According to CHGNet 0.3.0 (machine-learned potential), AgCrSe₂ (space group R3m) (+1% biaxial strain parallel to (0001)) has a volume per atom of 21.6 Å³ per atom. Experiment gives unstrained AgCrSe2 (R3m) a volume of 20.66 Å³/atom (4 K, diffraction).

At the PBE+D3(BJ) level, BiSbSe₂Cl₂ (space group P2₁/m) shows a volume per atom of 27.1 Å³ per atom.

At the PET-OMat-S (machine-learned potential) level, GaAl2PAs2 (space group P3m1) shows a volume per atom of 22.7 Å³ per atom.

At the DFT-PBEsol level, HfNbCN (space group R3m) shows a volume per atom of 11.3 Å³ per atom.

At the DFT-PBEsol level, Mg₃SnGe₂Si₂N₈ (space group P1) shows a volume per atom of 11.9 Å³ per atom.

According to DFT-PBEsol, ferrite (Fe) has a volume per atom of 10.8 Å³ per atom. In the lab, Fe (Im-3m) shows a volume of 11.78 Å³/atom (diffraction).

At the rVV10 level, PbPdHfO4 (space group I4mm) shows a volume per atom of 14.3 Å³ per atom.

At the DFT-PBE level, zinc-blende GaSb (space group F-43m) shows a volume per atom of 30.4 Å³ per atom.